DFT results

At the HSE03 level, Cd1 Cu1 O1 S1 (P4/nmm, no. 129) (biaxially strained by +1.5% in the (100) plane) shows an average DOS within approximately ±0.2 eV of the Fermi level of 0.169 states/eV per atom, an E(ε) − E(0) of 1.986 meV/atom and an average in-plane stress (tensile positive) of 1.154 GPa.

According to r2SCAN+rVV10, Ag3 Cu1 Ni1 (Cm, no. 8) (at 8 gigapascals) has an average DOS within approximately ±0.2 eV of the Fermi level of 0.387 states/eV per atom.

At the HSE level, Au4 Pd1 Sn1 (C2/m, no. 12) ((010)-plane biaxial strain: +2.25%, cell clamped out of plane) shows an average DOS within approximately ±0.2 eV of the Fermi level of 0.268 states/eV per atom.

According to r2SCAN+D3(BJ), S1 Se2 Te1 V2 (P3m1, no. 156) has an average DOS within approximately ±0.2 eV of the Fermi level of 0.549 states/eV per atom, a spin polarisation of the electronic states near the Fermi level of 79.02 % and a highest spin moment of any atom of 1.422 Bohr magnetons.

According to optB88-vdW, Ag5Pd (P-62m) (on the lattice of Ag5In) has an average DOS within approximately ±0.2 eV of the Fermi level of 0.289 states/eV per atom.

According to GGA-PBEsol, Al1 Ir2 Mo1 (P4/mmm, no. 123) (in the unit cell of MoNi2Al) has an average DOS within approximately ±0.2 eV of the Fermi level of 0.324 states/eV per atom and an average band velocity magnitude at EF of 6.619 10⁵ m/s.

According to HSE, tin carbide (SnC) (Imm2, no. 44) (in the unit cell of GeC) has an average DOS within approximately ±0.2 eV of the Fermi level of 0.064 states/eV per atom.

At the r²SCAN level, Ir2AlSi (Fm-3m) shows an average DOS within approximately ±0.2 eV of the Fermi level of 1.018 states/eV per atom and an average band velocity magnitude at EF of 2.793 10⁵ m/s.

According to rSCAN, NbPt (Pmma) has an average DOS within approximately ±0.2 eV of the Fermi level of 0.831 states/eV per atom and an average band velocity magnitude at EF of 4.212 10⁵ m/s.

According to MGGAC, Ba1 La1 O4 Ru1 (I4mm, no. 107) has an average DOS within approximately ±0.2 eV of the Fermi level of 0.264 states/eV per atom, a spin polarisation of the electronic states near the Fermi level of -97.63 % and a highest spin moment of any atom of 0.761 Bohr magnetons.

At the DFT-LDA level, IrN2 (Pnnm) shows an average DOS within approximately ±0.2 eV of the Fermi level of 0.358 states/eV per atom.

Experimentally, CaFeO3 (Pnma) has an ordered moment of 3.5 μB (for Fe, the larger of two Fe moments, in a spiral model, at 15 K, by neutron diffraction, on a powder). At the GGA-PBEsol level, cubic calcium ferrate(IV) shows an average DOS within approximately ±0.2 eV of the Fermi level of 0.223 states/eV per atom, a spin polarisation of the electronic states near the Fermi level of -34.35 % and a highest spin moment of any atom of 2.615 Bohr magnetons.

At the HSE level, Ag2 Ba1 Ca1 Cd2 (P-3m1, no. 164) shows an average DOS within approximately ±0.2 eV of the Fermi level of 0.526 states/eV per atom, a G_VRH of 13.26 GPa, a modulus of elasticity (Hill average) of 34.98 GPa, a second-order elastic constant C11 of 61.56 GPa, a second-order elastic constant C12 of 31.64 GPa and a second-order elastic constant C13 of 21.15 GPa.

At the optB88-vdW level, Cu3 S4 Ti1 (I-42m, no. 121) shows an average DOS within approximately ±0.2 eV of the Fermi level of 0.916 states/eV per atom.

At the SOGGA11 level, Ca1 Ga2 Pb1 Pd1 (I4mm, no. 107) (remark: doubtful: it relaxed to a cell whose proportions differ from the given one's by over 8%) shows an average DOS within approximately ±0.2 eV of the Fermi level of 0.381 states/eV per atom.

At the HSE level, Mg2 P1 Ru2 (P4/mbm, no. 127) shows an average DOS within approximately ±0.2 eV of the Fermi level of 0.227 states/eV per atom.

According to r²SCAN, Cu6 Pd1 Zn1 (P4/mmm, no. 123) has an average DOS within approximately ±0.2 eV of the Fermi level of 0.291 states/eV per atom.

According to HSE, Cd1 Nb1 Ni2 (P4/mmm, no. 123) (in the unit cell of CdNbPt2) has an average DOS within approximately ±0.2 eV of the Fermi level of 0.554 states/eV per atom.

According to GGA-PBEsol, C2 Hf3 Si2 Ti1 (P3m1, no. 156) has an average DOS within approximately ±0.2 eV of the Fermi level of 0.325 states/eV per atom, a G_VRH of 112.8 GPa, a modulus of elasticity (Hill average) of 277.7 GPa, a second-order elastic constant C11 of 297.9 GPa, a second-order elastic constant C12 of 87.90 GPa and a second-order elastic constant C13 of 118.5 GPa.

At the HSEsol+SOC level, HfZr3C2As2 (P3m1) shows an average DOS within approximately ±0.2 eV of the Fermi level of 0.401 states/eV per atom.

At the HSE level, C1 In1 Sc1 Ti2 (P4/mmm, no. 123) shows an average DOS within approximately ±0.2 eV of the Fermi level of 0.462 states/eV per atom, a G_VRH of 107.6 GPa, a modulus of elasticity (Hill average) of 257.7 GPa, a second-order elastic constant C11 of 310.9 GPa, a second-order elastic constant C12 of 81.77 GPa and a second-order elastic constant C13 of 50.12 GPa.

According to GGA-PBEsol, Ca2 In1 Pd3 (R-3m, no. 166) has an average DOS within approximately ±0.2 eV of the Fermi level of 0.430 states/eV per atom.

At the DFT-LDA level, Cu6 Ga1 Hf1 (P4/mmm, no. 123) (in the unit cell of HfRh6Ga) shows an average DOS within approximately ±0.2 eV of the Fermi level of 0.617 states/eV per atom.

According to HSE, Cu2 Ta1 W1 (P-6m2, no. 187) (in the unit cell of TiTaCu2) has an average DOS within approximately ±0.2 eV of the Fermi level of 0.620 states/eV per atom and an average band velocity magnitude at EF of 5.093 10⁵ m/s.